First-principles data

MS-B86bl predicts that ZrSi2 (Cmcm) (+3% uniaxial strain along [100]) has a cell volume per atom of 17 A^3/atom. In experiments on unstrained ZrSi2 (Cmcm), the volume is 16.79 Å³/atom (diffraction).

DFT-LDA predicts that MoRuAg (I4mm, no. 107) has a ΔHf of 0.3 eV atom⁻¹.

HSE gives NiC2N2SeS (Cm, no. 8) (ε = +3% along [010], all other strain components zero) a calculated energy gap of 2.5 eV.

GGA-PBEsol predicts that Cd3PBr2Cl (Pm) has a lowest zone-center optical phonon frequency (negative if imaginary) of 25.59 cm⁻¹.

r²SCAN+rVV10 gives ordered MoSSe0.5Te0.5 (P3m1, no. 156) a cell volume per atom of 20 A^3/atom.

PBEsol+DMFT predicts that Li5CuO4 (C2/m, no. 12) has a calculated energy gap of 1.9 eV.

r²SCAN gives AgTlSe (Pnma, no. 62) a B0 of 45 GPa.

GGA-PBEsol gives ordered Mg0.4Zn0.6Se0.6S0.4 (Cm, no. 8) a B0 of 61 GPa.